First-principles data

According to DFT (LDA), tetraarsenic triselenide (As4Se3) in R-3m (remark: doubtful: it relaxed to a cell whose proportions differ from the given one's by over 8%) has a volume of 21.2 Å³/atom.
At the MS-B86bl level, CuAlSe2 in P3m1 shows a volume of 22.2 Å³/atom. Measurements on CuAlSe2 (I-42d) find a volume of 21.54 Å³/atom (diffraction).
At the DFT-r2SCAN level, Ge2Sc in Fmmm shows a volume of 18.6 Å³/atom.
According to DFT (LDA), HgSnS in P3m1 has a volume of 22.6 Å³/atom.